W₂CaBaO₈ (I4̄), -1.5% (001) biaxial strain | PET-OMAD-S (machine-learned potential) | energy relative to the unstrained cell 2.750 meV/atom | mean in-plane stress, positive in tension -2.050 GPa
InGa2SbAs2 (P3m1) | r2SCAN (remark: doubtful: the k-mesh, or the interpolation on it, may be too coarse) | longitudinal speed of sound in a polycrystal 4.223 km/s | transverse speed of sound in a polycrystal 2.287 km/s | elastic Debye temperature 254.1 K
PdPtFe₂ (P4/mmm), ferromagnetically ordered | PBEsol | calculated band gap 0.00 eV
SnTi₂Ba₃O₉ (Cmmm) | PBEsol | hole mass (harmonic mean over directions) 1.123 m_e
orthorhombic GeS (Pnma), +1.2% biaxial strain in the (100) plane | revPBE (remark: doubtful) | electron effective mass 0.28 m_e
AlBP₂ (P1), chemically ordered, Cm | PBEsol | energy relative to the P3m1 order -47.18 meV/atom
Pd₆CoMn (P4/mmm) | LDA (VWN) | magnetic moment 0.93 μB/atom
CsBr (P6₃/mmc) | PBE0 | calculated band gap 5.94 eV [observed: CsBr (CsCl type, Pm-3m): band gap = 7.3 eV (mostly low-temperature values)]
Al₂Ga₃As₄Sb (R3m), +2.4% (0001) biaxial strain | GFN1-xTB (tight binding) | energy relative to the unstrained cell 9.607 meV/atom | mean in-plane stress, positive in tension 2.579 GPa
ZrSnS2Se2 (P3m1) | GW (G0W0 from LDA) | calculated smallest direct gap 1.022 eV
MoTaZr₂C₄ (C2/m), -3% (100) biaxial strain | PBE | density of states within about 0.2 eV of the Fermi level 0.306 states/eV per atom | energy relative to the unstrained cell 38.80 meV/atom | mean in-plane stress, positive in tension -18.22 GPa
Rb3NbO8 (I-42m) | PBE (remark: doubtful) | hole mass (harmonic mean over directions) 4.591 m_e
ZnMgO₂ (R3m), +0.5% (0001) biaxial strain | WC (remark: without LO-TO splitting) | highest zone-center phonon 545 cm-1
FeNaO₂ (C2/m), +1% (001) biaxial strain | PBEsol | volume 10.5 Å³/atom [observed: unstrained FeNaO2 (Pna21): volume = 13.60 Å³/atom (diffraction)]
AgInO2 (R3m) | revPBE (remark: doubtful) | density of states within about 0.2 eV of the Fermi level 0.029 states/eV per atom
AlGa₂ScN₄ (Pm), uniaxial [010] strain of -1% | PBE | volume 12.1 Å³/atom